Computed values

Experiment gives NiSi (Pnma) at ambient pressure a band gap of 0 eV (a metal, no gap). Within MS2, MnP-type nickel monosilicide (at a pressure of 2 GPa) is found to have a theoretical band gap of 0.0 eV.